Simulation summary

formula	symmetry	case	theory	remark	result	experiment
Mn2IrO4	P2/m	-	vdW-DF-cx	-	largest spin moment on one atom 4.401 μB	-
C10H8Br2Cl2N2Pd	No. 2	under an applied pressure of 2 GPa	PBEsol+DMFT	-	calculated band gap 2.05 eV	-
Al7Ta6	No. 166	-	r²SCAN	-	formation energy -0.31 eV per atom	-
Mn2FeNi3	P4/mmm	-	r²SCAN	doubtful: it includes the strain energy of another functional's geometry	formation energy 0.02 eV per atom	-
CLa2NNi4Sb2	No. 12	uniaxial strain ε = +0.75% along [010]	r²SCAN	-	volume 16.6 Å³ per atom	-
ordered Cd0.8Zn0.2S	No. 119	ε_biax = -2.4% in the (001) plane	rSCAN	-	calculated band gap 1.59 eV	-
TaCr8	I4/mmm	+3.38% shear strain between [100] and [001]	r²SCAN	-	mean distance to the nearest neighbour 2.388 Å; shortest distance from Ta to its first shell of neighbours 2.551 Å; longest distance from Ta to its first shell of neighbours 2.931 Å	-
ErOSn	No. 129	-	PBEsol	-	volume 19.8 Å³ per atom	-
CaF6InV	No. 149	-	HSE06	-	lattice constant a 5.741 Å; lattice constant c 5.783 Å; density 3.217 g/cm³; mean distance to the nearest neighbour 2.084 Å; shortest distance from V to its first shell of neighbours 1.953 Å; longest distance from V to its first shell of neighbours 1.953 Å	-
Br3HgK	No. 221	cell parameters taken from TlHgBr3	r²SCAN	-	calculated band gap 0.00 eV	-
BiCa2NbO6	No. 146	-	HSE06	doubtful: it includes the strain energy of another functional's geometry	formation energy -2.59 eV per atom	-
2H beta-GaSe	-	uniaxial strain ε = +0.5% along [0001]	LDA	-	calculated smallest direct gap 0.832 eV	unstrained GaSe (P63/mmc): smallest direct gap = 1.97 eV (powder, diffuse reflectance)
GeMg2O6Zr	No. 146	-	r²SCAN	-	volume 10.5 Å³ per atom	-
MnMo7	No. 123	ε_biax = -0.8% in the (100) plane	LDA	-	net magnetic moment 0.04 μB per atom	-
ordered TiSe0.75S0.25	No. 5	cell parameters taken from Zr4Se3S	SCAN+rVV10	-	calculated band gap 0.00 eV	-
AgZnIn2	R-3m	-	PET-OMAD-S (machine-learned potential)	-	formation energy 0.05 eV per atom	-
AlB2Mn2 MAB phase	-	ε_biax = +2.4% in the (001) plane	r²SCAN	-	longest distance from B to its first shell of neighbours 1.773 Å; strain normal to the (001) plane -0.928 %	-
H8N2S2Si4	No. 15	ε_biax = -3% in the (100) plane	DD-r2SCANH	-	calculated smallest direct gap 6.177 eV	-
CaMgAu2Si2	P-3m1	-	vdW-DF-C09	doubtful: it includes the strain energy of another functional's geometry	formation energy -0.51 eV per atom	-
PtSe	No. 166	-	optPBE-vdW	-	formation energy -0.26 eV per atom	-
ORb2	No. 225	cell parameters taken from K2O	HSE06	-	calculated band gap 3.33 eV	-
ordered Hf0.25Zr0.25Ti0.5O2	No. 111	-	HSE06+BSE	-	binding energy of the lowest direct exciton 0.483 eV; energy of the lowest bright exciton 3.546 eV; onset of strong absorption (10 per μm) 3.405 eV; reflectance at 589 nm 18.79 %; refractive index at 589 nm 2.530	-
Bi2SbZr3	No. 63	uniaxial strain ε = -4.5% along [010]	PBEsol	-	volume 23.4 Å³ per atom	-
Al6NbZr	No. 38	cell parameters taken from ZrNbZn6	PBEsol	-	density of states within about 0.4 eV of the Fermi level 0.489 states/eV per atom	-